Calculated properties

* Mo1 Ru1 V2 [Fm-3m, cubic], at p = 1.5 GPa: PBEsol (remark: without LO-TO splitting) ω_max(Γ) 253 cm^-1
* ordered Ta0.5Nb0.5P [Pmm2, orthorhombic], Pmm2 ordering, 12% unlike pairs: RPBE theoretical band-gap energy 0.00 eV
* ZrGeO4 (zirconium orthogermanate) [P2/c, monoclinic]: rigid-ion Morse (force field) atomic volume 12.2 A^3/atom; vs lab value: ZrGeO4 (I41/a): volume = 10.41 Å³/atom (diffraction)
* ordered Rb0.5Li0.5TaO3 [R32, rhombohedral]: optB88-vdW (remark: doubtful: it includes the strain energy of another functional's geometry) heat of formation -2.90 eV atom⁻¹
* Br6 Sn1 Zn1 [R-3, rhombohedral], lattice parameters set to ZnTiBr6 values: PBEsol theoretical band-gap energy 0.85 eV
* Al3 Ga1 In2 N6 [P3m1, trigonal], at p = 2.5 GPa: PBE (remark: without LO-TO splitting) ω_max(Γ) 801 cm^-1
* CuAu-ordered copper indium disulfide [P-4m2, tetragonal], +2% [100] uniaxial strain, lateral dimensions fixed: PET-OMAD-S (machine-learned potential) wavenumber of the lowest-lying optical phonon at the Brillouin zone centre (negative if imaginary) 64.47 cm^-1
* W3MoS4Se4 [P3m1], -2% biaxial strain in the (0001) plane: GLLB-SC electron effective mass m* 0.49 m₀
* ordered W0.25Mo0.75Se2 [Pmm2, orthorhombic]: rev-vdW-DF2 heat of formation -0.65 eV atom⁻¹
* Na2MgHg [P63/mmc]: RPBE elastic modulus C33 23.15 GPa, elastic modulus C44 6.95 GPa
* AlB2P2As [P3m1]: MACE-MPA-0 (machine-learned potential) bulk modulus B 99 GPa
* marcasite-type ruthenium diantimonide, (001) in-plane biaxial strain of -1.2%: vdW-DF-C09 atomic volume 21.3 A^3/atom; vs lab value: unstrained RuSb2 (Pnnm): volume = 21.05 Å³/atom (diffraction)